| Formula | Space group | Theory | Volume [Å³ per atom] | experiment |
|---|---|---|---|---|
| lithium fluoride | I4_1md | r2SCAN+rVV10 | 12.7 | LiF (Fm-3m): volume = 8.17 Å³/atom (diffraction) |
| Li2Zn3Mo4N8 | P-3m1 | r2SCAN meta-GGA | 9.6 | - |
| La2PtH4 | I4/mmm | r2SCAN meta-GGA | 14.1 | - |
| NaLa(CO3)2 | Pmc2_1 | r2SCAN meta-GGA | 12.5 | - |
| Sm6Mn3Sb4O6 | Immm | r2SCAN meta-GGA | 21.0 | - |
| aluminium orthophosphate | Cc | r2SCAN+rVV10 | 15.1 | AlPO4 (P3121): volume = 12.89 Å³/atom (diffraction) |
| Li2Pb2Te3 | R-3m | r2SCAN meta-GGA | 30.1 | - |
| FrV3O6(TeO3)2 | P6_3 | r2SCAN meta-GGA | 14.6 | - |